Simulation summary

[r²SCAN] Pb3Ti2SnO9 in Cm: a-axis lattice constant = 9.984 Å, lattice constant b = 5.628 Å, lattice parameter c = 6.944 Å, crystallographic density D_x = 8.345 g/cm^3, average nearest-neighbor distance = 2.032 Å, ∠(a, c) of the conventional cell = 91.27 deg
[SevenNet-l3i5 (machine-learned potential)] vacancy-ordered double perovskite Cs2WCl6: isotropic aggregate V_P = 1.950 km s⁻¹, polycrystalline transverse sound velocity = 0.949 km s⁻¹, θ_D from elastic constants = 99.05 K
[PBE] zirconium platinum silicide ZrPtSi in F-43m: ε_∞ (isotropic average) = 16.10, direction-averaged n(0) = 4.013, optical birefringence (extraordinary minus ordinary) = 0.000
[PBEsol+D3(BJ)] ordered Cd0.5Zn0.5O in P3m1 (remark: doubtful: it includes the strain energy of another functional's geometry): ΔH_f = -1.17 eV/atom
[PBEsol] ScNbH2 in Pmmm, +1.6% uniaxial strain along [100]: atomic volume = 11.4 Å3/atom
[LDA] MgSO4 in Cmcm (remark: doubtful: it includes the strain energy of another functional's geometry): ΔH_f = -2.28 eV/atom; vs experiment: formation enthalpy = -1284.9 kJ/mol, or -2.2195 eV/atom (298 K)
[LDA] Sr-Sc-Cu compound SrScCu10 in P6/mmm: DOS within ~0.4 eV of E_F = 0.508 states/eV per atom
[PET-MAD-S 1.6 (machine-learned potential)] Sn2GeSeTe2 in P3m1, +0.5% isotropic strain within the (0001) plane: atomic volume = 30.0 Å3/atom
[MS2] cubic K3Bi: average electron effective mass = 0.08 m₀
[PBEsol] Y2MnIrPb2 in P-4m2: crystallographic density D_x = 10.19 g/cm^3, average nearest-neighbor distance = 2.888 Å, a-axis lattice constant = 4.404 Å, lattice parameter c = 7.049 Å, average of the 12 shortest interatomic distances from the Ir site = 2.984 Å
[optB86b-vdW] sodium copper oxide NaCuO in I4/mmm, -3.6% isotropic strain within the (001) plane: theoretical direct band gap = 1.539 eV
[MACE-MPA-0 (machine-learned potential)] barium silver antimonide Ba2AgSb in Fm-3m, +1% isotropic strain within the (110) plane: atomic volume = 38.0 Å3/atom
[MACE-MPA-0 (machine-learned potential)] rhodium silicide Rh3Si2 in P-3m1, -3% isotropic strain within the (10-10) plane: E_strain = 26.24 meV per atom, ⟨σ_∥⟩ (tension positive) = -10.32 GPa
[PET-OMat-S (machine-learned potential)] cobalt sulfide Co3S4 in Fd-3m: atomic volume = 14.3 Å3/atom; vs experiment: volume = 14.84 Å³/atom (diffraction)
[PBE] Mg-Pb compound MgPb in Pmma, +3% isotropic strain within the (001) plane: atomic volume = 27.7 Å3/atom
[PBE] Co-Ni-Cu compound Co3Ni4Cu in P2/m: net spin moment = 0.97 Bohr magnetons per atom